Simulation summary

Within EAM (force field), D022 Al3Ta is found to have a volume of 17 Å3/atom. Experimentally, Al3Ta (I4/mmm) has a volume of 15.75 Å³/atom (293 K, diffraction).

Within WC, CrB-type YSi (Cmcm) (-4.5% [010] uniaxial strain) is found to have a volume of 20 Å3/atom.

tetragonal Ag8Ga intermetallic (I4/mmm) was studied in GFN1-xTB (tight binding), where its volume equals 19 Å3/atom.

Within DFT-r2SCAN, TaNbRh2Pt2Zn2 (C222) is found to have a volume of 15 Å3/atom.

Within DFT-r2SCAN, Ga4Al2N3As3 (P-4m2) is found to have a volume of 16 Å3/atom.

Within DFT-PBEsol, orthorhombic InBiO4 (indium bismuth oxide) (Cmmm) ((001) plane strained biaxially by -0.75%) is found to have a volume of 13 Å3/atom.

Within mBEEF, cubic ZrRhAs (zirconium rhodium arsenide) (F-43m) is found to have a volume of 18 Å3/atom.

CuAu-ordered GaAlAs2 (P-4m2) was studied in GFN1-xTB (tight binding), where its volume equals 23 Å3/atom.

Within MACE-MPA-0 (machine-learned potential), CdSnTeO6 (P312) is found to have a volume of 13 Å3/atom.

VTi2SiC4 (P3m1) was studied in PET-OMat-S (machine-learned potential), where its volume equals 12 Å3/atom.

tetragonal Ti2Bi intermetallic (I4/mmm) ((100) plane strained biaxially by +1%) was studied in PET-OMat-S (machine-learned potential), where its volume equals 21 Å3/atom.

hexagonal LaScO3 (lanthanum scandium oxide) (P-6m2) was studied in PET-MAD-S 1.6 (machine-learned potential), where its volume equals 19 Å3/atom. As measured, LaScO3 (Pnma) has a volume of 13.31 Å³/atom (diffraction).

Within r2SCAN+rVV10+SOC, monoclinic HgPb2Cl4 (mercury lead chloride) (C2/m) is found to have a volume of 33 Å3/atom.

tetragonal Hf2ZrTa3Cu2 intermetallic (I4mm) was studied in BEEF-vdW, where its volume equals 18 Å3/atom.

monoclinic Te4AsP3Se2 (Cm) was studied in r2SCAN+D4+SOC, where its volume equals 26 Å3/atom.

Within r2SCAN+D3(BJ), Zr3TiS8 (R-3m) (at 8 GPa) is found to have a volume of 19 Å3/atom.